[hybrid DFT (HSE06)] BeCd₂O₃ in Imm2, with the lattice vectors of BeZn₂O₃: theoretical band gap = 2.29 eV
[DFT-PBEsol] RbAcS₂ in P6₃/mmc: harmonic average of the effective mass of holes over crystal directions = 2.384 m_0, Voigt–Reuss–Hill shear modulus = 19.79 GPa, Young's modulus E in the Hill approximation = 50.26 GPa, c11 = 72.17 GPa, c12 = 26.45 GPa
[GFN1-xTB (tight binding)] B4N3As in P3m1, +2.4% biaxial strain in the (0001) plane, other dimensions held: strain energy = 18.19 meV atom⁻¹, direction-averaged in-plane stress σ_ip (positive for tension) = 14.99 GPa
[DFT (r2SCAN)] ordered Sn₀.₅Ge₂Si₀.₅N₄ in R3m: CBM effective mass = 0.40 m_0
[DFT-PBEsol] K2TlVSe4 in I-42m, +1% uniaxial strain along [001]: average volume per atom = 29.4 A^3/atom
[hybrid DFT (HSE06)] Nb3Cr in Immm (remark: without LO-TO splitting): highest Γ-point phonon frequency = 258 1/cm
[r²SCAN+D3(BJ)] InGaO₃ in Cmc2₁, +0.75% uniaxial strain parallel to [100]: a-axis length = 3.284 Å, lattice parameter b = 14.62 Å, cell length c = 5.130 Å, density = 6.270 g/cm³, avg. NN distance r_NN = 1.911 Å, shortest bond length from Ga to its first coordination sphere = 1.807 Å
[rev-vdW-DF2] Mg2CuSn in F-43m (remark: doubtful): mean Fermi velocity ⟨v_F⟩ = 10.18 10⁵ m/s
[SOGGA11] ordered Mg₀.₂₅Cd₀.₇₅ZnZr in I4mm: formation energy = -0.12 eV per atom
[DFT (r2SCAN)] ZrTi₂Co₆Ge₃ in Immm: formation energy = -0.49 eV per atom
[SevenNet-l3i5 (machine-learned potential)] ordered Ru₃Zn₂Si₀.₅Ge₀.₅ in C2/m: formation energy = -0.13 eV per atom
[DFT-PBEsol] HfNbC in Pmn21: electronic density of states near the Fermi level (within about 0.2 eV) = 0.408 states/eV per atom, intraband plasma frequency ω_p (isotropic average) = 3.596 eV, ⟨ρλ⟩ (orientational average) = 16.89 10⁻¹⁶ Ω m²
[LDA (VWN)] L12 Au₃Cu, uniaxial strain ∥ [111]: -4.5%, transverse dimensions constant (remark: doubtful): electronic density of states near the Fermi level (within about 0.2 eV) = 0.282 states/eV per atom, mean Fermi velocity ⟨v_F⟩ = 8.864 10⁵ m/s
[DFT-PBEsol] ordered Si₀.₅Ge₀.₅ in R-3m, biaxially strained by -0.75% in the (0001) plane: theoretical E_g^dir = 0.531 eV
[AM05] SrAcInO₄ in I4mm: mean electronic dielectric constant ε_∞ = 4.392, directionally averaged long-wavelength refractive index = 2.096, optical birefringence (extraordinary minus ordinary) = 0.036
[DFT (r2SCAN)] antiperovskite La3InO in Pm-3m, at 0.5 GPa: a-axis length = 5.074 Å, density = 6.959 g/cm³, avg. NN distance r_NN = 2.747 Å, shortest bond length from O to its first coordination sphere = 2.537 Å, largest O–ligand distance in the first coordination shell = 2.537 Å, (V − V_0)/V_0 = -0.679 % [experiment: La3InO (Pm-3m) at ambient pressure: a = 5.072 Å (X-ray powder diffraction)]
[evGW@r²SCAN] AgIn₂AsS₂ in I-4m2, under 4 GPa: theoretical band gap = 0.83 eV
[DFT (LDA)] Cu5Sn in P2/m: electronic density of states near the Fermi level (within about 0.4 eV) = 0.277 states/eV per atom
[PET-MAD-S 1.6 (machine-learned potential)] TiRhCoZn in F-43m, at 20 GPa: average volume per atom = 11.9 A^3/atom
[DFT-PBEsol] TiRh2In in Fm-3m: min. optical phonon freq. at Γ (imag. as negative) = 141.9 1/cm
[r²SCAN+D3(BJ)] V4I3Br5 in Cm (remark: not the ground state): average bond length from I to its 3 closest atoms = 2.821 Å, average bond length from Br to its 3 closest atoms = 2.655 Å
[DFT (LDA)] InBrI₂ in P-1 (remark: without LO-TO splitting): highest Γ-point phonon frequency = 221 1/cm
[DFT (LDA)] YBiOS2 in Ima2: harmonic average of the effective mass of holes over crystal directions = 1.369 m_0
[PBEsol+SOC] TiCr₅Se₆ in P-31m (remark: doubtful: the cell and its end members may not have kept one structure): enthalpy of mixing ΔH_mix from the P63/mmc end members TiSe and CrSe = 12.22 meV atom⁻¹
[DFT (r2SCAN)] inverse Heusler Fe₂CoSi: electronic density of states near the Fermi level (within about 0.2 eV) = 0.521 states/eV per atom, mean Fermi velocity ⟨v_F⟩ = 3.848 10⁵ m/s, spin polarisation near the Fermi level = -7.90 %, largest atomic spin magnetic moment = 2.829 Bohr magnetons
[DFT (r2SCAN)] CaCo₂As₂ in P-3m1: min. optical phonon freq. at Γ (imag. as negative) = 102.4 1/cm
[WC] Ag₃Cd in Pm-3m: electronic density of states near the Fermi level (within about 0.2 eV) = 0.274 states/eV per atom, mean Fermi velocity ⟨v_F⟩ = 12.62 10⁵ m/s
[rev-vdW-DF2] ordered Ga₀.₇₅Al₀.₂₅P₀.₂₅As₀.₇₅ in R3m, biaxially strained by +2.4% in the (11-20) plane: theoretical E_g^dir = 0.393 eV
[r²SCAN+D3(BJ)-ATM] ecandrewsite (ZnTiO₃), (0001) in-plane biaxial strain of +2.4%, no out-of-plane cell relaxation: strain energy = 18.58 meV atom⁻¹, direction-averaged in-plane stress σ_ip (positive for tension) = 11.51 GPa
[DFT (r2SCAN)] Mo₃Zn in Pm-3n: electron-phonon coupling constant λ = 0.646, 300 K electron mean free path = 2.289 nm
[DFT-PBEsol] SrAs₃ in C2/m, with the lattice vectors of BaAs₃: electronic density of states near the Fermi level (within about 0.2 eV) = 0.135 states/eV per atom
[hybrid DFT (HSE06)] TaInS₂ in P-6m2: theoretical band gap = 0.00 eV